First-principles data

At the WC level, SrMgCu₄Sn₂ (R-3m) (remark: doubtful: it includes the strain energy of another functional's geometry) shows a heat of formation of -0.13 eV/atom.

At the GGA-PBEsol level, CoPd₄ (I4/m) (non-spin-polarized) shows a volume per atom of 13.7 A^3/atom.

At the r²SCAN level, HfGeW₂Si₂ (Amm2) shows an electronic density of states near the Fermi level (within about 0.2 eV) of 0.406 states/eV per atom.

According to HSE, Co₂AgCu₂In (P3m1) has a calculated band gap of 0.00 eV.

According to r²SCAN, dihafnium sulfide (P6₃/mmc) (uniaxial [1-100] strain of -1.6%) has a volume per atom of 19.2 A^3/atom.

According to r²SCAN, CoPtNi2Si4 (I4mm) (-1.2% biaxial strain in the (001) plane) has an electronic density of states near the Fermi level (within about 0.2 eV) of 0.293 states/eV per atom, an energy relative to the unstrained structure of 3.496 meV/atom and an average in-plane stress (σxx + σyy)/2 (tensile > 0) of -4.088 GPa.

According to r²SCAN, Cu₆Pb (R-3m) has a volume per atom of 13.9 A^3/atom.

According to DFT-LDA, ZnMnGe (P4/nmm) (keeping the MgMnGe lattice) has a magnetic moment of 0.67 Bohr magnetons per atom.

According to DFT-LDA, NbIr₃ (P6₃/mmc) has a heat of formation of -0.66 eV/atom.

According to r²SCAN, Ta₂CoMo₆ (C2/m) has an electronic density of states near the Fermi level (within about 0.2 eV) of 0.701 states/eV per atom, a spin polarisation in the vicinity of the Fermi level of 17.07 % and a largest local magnetic moment (spin contribution) of 1.843 Bohr magnetons.

At the r²SCAN level, La₂CoGa₁₀ (I4/mmm) shows a crystal density of 7.009 g/cm³, a nearest-neighbor distance averaged over all atoms of 2.597 Å, an a-axis length of 4.294 Å, a c-axis length of 26.57 Å and a mean bond length between the Co site and its 8 nearest neighbours of 2.487 Å.

According to PET-OMat-S (machine-learned potential), FeCo₅Pd (R3m) has a bulk modulus K of 169 GPa.

According to MS1, Cd₅HgSSe₅ (R3) has a calculated minimum direct band gap of 0.718 eV.

At the GGA-PBEsol level, Cd3GeTe4 (Pm-3m) shows a heat of formation of -0.22 eV/atom.

At the GGA-PBEsol level, Co₃Ni (P-6m2) (P = 16 GPa) shows an electronic density of states near the Fermi level (within about 0.2 eV) of 0.930 states/eV per atom, an average Fermi velocity of 3.092 10⁵ m/s, a spin polarisation in the vicinity of the Fermi level of -65.73 %, a largest local magnetic moment (spin contribution) of 1.550 Bohr magnetons and an orbital moment of the most magnetic element of 0.060 Bohr magnetons.

According to r²SCAN, RaSr₂PdO₅ (Immm) (uniaxial [010] strain of +1.6%) has a longest Ra bond length in the first coordination shell of 3.065 Å and a strain averaged over the two transverse directions of -0.322 %.

According to r2SCAN+rVV10, ordered ScCo₂Sn₀.₅Ge₀.₅ (P4/nmm) has a heat of formation of -0.40 eV/atom.

At the AK13 level, SrCu₂GeS₄ (I-42m) shows a calculated minimum direct band gap of 1.609 eV.

According to optPBE-vdW, RePd5 (Cmmm) (+2.4% biaxial strain in the (001) plane) has a volume per atom of 15.6 A^3/atom.

At the GGA-PBEsol level, V₃Mn₃Ge₂ (Pmm2) shows a heat of formation of -0.35 eV/atom.

At the DFT-LDA level, Ti₂TaAl₃ (Cmmm) (uniaxial [100] strain of -2.4%) shows an electronic density of states near the Fermi level (within about 0.2 eV) of 0.703 states/eV per atom.

According to PBEsol+DMFT, Sc₂Ni₂Zn (Immm) (P = 6 GPa) has a calculated band gap of 0.00 eV.

At the PET-OMAD-S (machine-learned potential) level, TlSbSeTe (R3m) shows an elastic stiffness c44 of 28.11 GPa, a Poisson's ratio (Voigt–Reuss–Hill average) of 0.265, a longitudinal sound velocity vl (polycrystalline) of 2.694 km/s, a polycrystalline transverse sound velocity of 1.524 km/s and a θD from elastic constants of 162.7 K.

At the BEEF-vdW level, ordered Zr₀.₇₅Ti₀.₂₅S₂ (Cmmm) shows a heat of formation of -1.43 eV/atom.

When C10H2F4O2S (P-1) at ambient pressure is measured, the volume is 11.88 Å³/atom (120 K, diffraction). According to r2SCAN+D3(BJ), C10H2F4O2S (P-1) (at 1 GPa) has a volume per atom of 10.9 A^3/atom.

At the evGW0@r2SCAN level, GaBP₂ (P3m1) ((11-20) biaxial strain, ε∥ = +1.6%, ε⊥ = 0) shows a calculated minimum direct band gap of 1.387 eV.

At the PET-OMat-S (machine-learned potential) level, Cr2NbVO8 (Pmmm) shows a volume per atom of 10.9 A^3/atom.

According to r²SCAN, Sr₂Ca₂Sb₂S (I4/mmm) (shear strain of +4.5% between the [001] and [110] directions) has a calculated minimum direct band gap of 1.461 eV.

At the MACE-MPA-0 (machine-learned potential) level, SrCo₃O₄ (Cmmm) shows a bulk modulus K of 65 GPa.

Experimentally, P (black phosphorus, Cmce) has a band gap of 0.31 eV (300 K). According to GGA-PBEsol, P (Pa-3) has a calculated band gap of 1.56 eV.

According to SG4, Ni2Ag2In5Bi (P3m1) has an electronic density of states near the Fermi level (within about 0.2 eV) of 0.475 states/eV per atom.

At the GGA-PBEsol level, V₂Ti₄C₃N₃ (P3m1) shows a heat of formation of -0.84 eV/atom.